{"compound": "C1 N2 O2 Y2", "space_group": "P63/mmc", "method": "DD-RSH-CAM", "calculated lowest direct band-gap energy E_dir [eV]": 6.295}
{"compound": "Y2AsTe", "space_group": "R3m", "system": "on the lattice of Sc2AsTe", "method": "PBEsol", "basal-plane ρe-ph at 300 K [uOhm cm]": 19.60, "phonon-induced electrical resistivity in the c direction at 300 K [uOhm cm]": 98.22, "e-ph coupling constant": 0.230, "electron MFP at 300 K [nm]": 7.741}
{"compound": "barium lanthanum tantalum oxide Ba2LaTaO6", "space_group": "R-3", "method": "r2SCAN+D3(BJ)-ATM", "ε(0)": 43, "expt.": "Ba(La0.5Ta0.5)O3 (alloy): static permittivity 27.1 (ceramic, at 8.7 GHz)"}
{"compound": "Cs6 O1 Se2", "space_group": "P-3m1", "method": "r²SCAN", "remark": "without LO-TO splitting", "highest phonon wavenumber at q = 0 (without LO–TO splitting) [cm-1]": 233}
{"compound": "BaPdO3", "space_group": "P63mc", "system": "+2.4% uniaxial strain along [11-20]", "method": "PBEsol", "ε(0)": 15}
{"compound": "akimotoite (MgSiO3)", "space_group": "R-3", "method": "HSE06", "V/N [Å3/atom]": 9, "expt.": "volume 8.75 Å³/atom (diffraction)"}
{"compound": "Y-Pd-Al compound YPd2Al3", "space_group": "P6/mmm", "method": "PET-OMat-S (machine-learned potential)", "V/N [Å3/atom]": 18}
{"compound": "Ba1 F1 Sc1 Si1", "space_group": "P4/nmm", "method": "PBEsol", "remark": "without LO-TO splitting", "highest phonon wavenumber at q = 0 (without LO–TO splitting) [cm-1]": 311}
{"compound": "LiY2AuO2Te2", "space_group": "P-4m2", "system": "+1.6% uniaxial strain along [100]", "method": "PBEsol", "calculated band gap [eV]": 0.6}
{"compound": "thallium manganese fluoride TlMnF6", "space_group": "R-3", "method": "AM05", "calculated band gap [eV]": 0.0}
{"compound": "At1 Cl3", "space_group": "Cmc21", "method": "rVV10", "remark": "doubtful: it relaxed to a cell whose proportions differ from the given one's by over 8%", "V/N [Å3/atom]": 31}
{"compound": "indium gallium aluminum antimonide In2Ga4AlSb7", "space_group": "Imm2", "method": "AM05", "remark": "doubtful: it includes the strain energy of another functional's geometry", "enthalpy of formation [eV/atom]": -0.1}
{"compound": "calcium molybdenum nitride CaMoN2", "space_group": "P63/mmc", "method": "r²SCAN", "enthalpy of formation [eV/atom]": -1.1}
{"compound": "MoAl", "space_group": "Pmma", "method": "rVV10", "V/N [Å3/atom]": 16}
{"compound": "lanthanum tin germanide La4SnGe3", "space_group": "Cm", "system": "-1% biaxial strain parallel to (010)", "method": "PBEsol", "lowest zone-center optical phonon frequency (negative if imaginary) [cm-1]": 61.45}
{"compound": "Nb-Pt-Zn compound NbPt3Zn2", "space_group": "P4/mmm", "method": "r2SCAN+SOC", "V/N [Å3/atom]": 15}
{"compound": "TeS2", "space_group": "R-3m", "system": "-1% biaxial strain in the (0001) plane", "method": "LDA", "V/N [Å3/atom]": 23}
{"compound": "1T-PdSe2", "system": "uniaxial strain ε = -1% along [0001]", "method": "LDA", "V/N [Å3/atom]": 19, "expt.": "unstrained PdSe2 (Pbca): volume 21.20 Å³/atom (diffraction)"}
{"compound": "Ge1 In2 S4 Sn1", "space_group": "P2/m", "method": "r²SCAN", "bulk modulus [GPa]": 64}
{"compound": "Al1 As1 O4", "space_group": "F-43m", "method": "r2SCAN+D3(BJ)-ATM", "lowest zone-center optical phonon frequency (negative if imaginary) [cm-1]": -117.8, "mean electronic dielectric constant ε∞": 2.029, "polarization-averaged long-wavelength refractive index": 1.424, "Δn (ne − no)": 0.000, "expt.": "Al1 As1 O4 (trigonal, P3121): refractive index 1.596 (at 589.6 nm)"}
{"compound": "MoP2", "space_group": "C2/m", "method": "SCAN", "density of states within about 0.2 eV of the Fermi energy [states/eV per atom]": 0.214}
{"compound": "scandium cobalt iridium boride ScCoIr2B2", "space_group": "Cccm", "method": "r²SCAN", "enthalpy of formation [eV/atom]": -0.6}
{"compound": "GeSi7", "space_group": "Cm", "system": "-0.8% biaxial strain in the (001) plane", "method": "HSE06", "calculated band gap [eV]": 1.0}
{"compound": "lithium beryllium phosphide LiBeP", "space_group": "F-43m", "method": "r2SCAN+D3(BJ)", "effective mass of electrons [m0]": 0.30}
{"compound": "tin lead silicide Sn2Pb3Si3", "space_group": "Cmm2", "system": "-1% biaxial strain parallel to (001)", "method": "PET-MAD-S 1.6 (machine-learned potential)", "V/N [Å3/atom]": 31}
{"compound": "Cs2AgIrCl6", "space_group": "P-3m1", "method": "MS-PBEl", "orientationally averaged effective hole mass (harmonic average) [m0]": 2.710}
{"compound": "As1 Ba1 I1 Sr1", "space_group": "R3m", "system": "+1.6% biaxial strain parallel to (11-20)", "method": "vdW-DF2", "V/N [Å3/atom]": 43}
{"compound": "L12 Au3Ni", "space_group": "Pm-3m", "method": "PBEsol", "room-temperature resistivity [uOhm cm]": 4}
{"compound": "Zr2Ta3Ir", "space_group": "R-3m", "method": "MACE-MPA-0 (machine-learned potential)", "lowest zone-center optical phonon frequency (negative if imaginary) [cm-1]": 53.75}
{"compound": "strontium gold silicide Sr2Au3Si", "space_group": "Pmm2", "method": "PBEsol", "bulk modulus [GPa]": 63}
{"compound": "yttrium rhodium hydride YRhH6", "space_group": "R-3m", "method": "HSE06", "lowest zone-center optical phonon frequency (negative if imaginary) [cm-1]": 81.61}
{"compound": "iridium germanide Ir3Ge", "space_group": "I4/mcm", "method": "PET-OMAD-S (machine-learned potential)", "VRH shear modulus G [GPa]": 124.8, "E_VRH [GPa]": 327.4, "elastic constant C11 [GPa]": 476.5, "elastic constant C12 [GPa]": 187.0, "elastic constant C13 [GPa]": 200.8, "elastic constant C33 [GPa]": 486.8}